First-principles data

Q: What does HSEsol give for a Ga5As2Sb3(100) slab [Imm2] (6.3 Å thin film)?
A: The ionization potential (IP) is 5.18 eV.

Q: What does PBEsol give for a sheet of Cu2WS4 (copper tungsten sulfide)?
A: The ionization potential (IP) is 5.69 eV.

Q: What does WC give for the (10-10) surface of wurtzite SiGe [P63mc] (10.3 Å film, hydrogen-capped)?
A: The ionization potential (IP) is 4.41 eV.

Task: estimate the HSE06 result for a sheet of In2SbCl [P-6m2] (1-layer-thick film).
Answer: ionization potential (IP) 5.00 eV

Measurements on TiO2 (P42/mnm) find an ionisation energy of 8 eV ((110) face).
Q: What does PBE give for a (100)-oriented surface of rutile (titanium dioxide) (4.6 Å thin film)?
A: The ionization potential (IP) is 7.99 eV.

Q: What does AM05 give for Cu substituting for Zn in a sheet of MgZnCl4 (16.7% Cu)?
A: The ionization potential (IP) is 7.05 eV.

In experiments on HgTe (F-43m), the ionisation energy is 5.5 eV (photoelectric threshold).
Task: estimate the PBE result for a zincblende mercury telluride(110) slab (4.6 Å thin film).
Answer: ionization potential (IP) 4.94 eV

Q: What does PBEsol+D3(BJ) give for a sheet of AsSbI6 [R3] (2-layer-thick film)?
A: The ionization potential (IP) is 5.74 eV.

Task: estimate the PW91 result for a (010)-oriented surface of BeHgZnTe3 (beryllium mercury zinc telluride) [Cm] (6.4 Å thin film).
Answer: ionization potential (IP) 5.27 eV

Task: estimate the HSE06@PBE result for a sheet of WSTe [P-3m1] (5-layer-thick film) (remark: doubtful).
Answer: ionization potential (IP) 5.16 eV

Measurements on CdSe (wurtzite, P63mc) find an ionisation energy of 6.62 eV (photothreshold).
Q: What does HSE06@PBE give for a wurtzite cadmium selenide(10-10) slab [P6_3mc] (3.7 Å thin film)?
A: The ionization potential (IP) is 6.13 eV.

Task: estimate the PBE result for a β-germanium nitride(0001) slab (7.8 Å thin film).
Answer: ionization potential (IP) 5.93 eV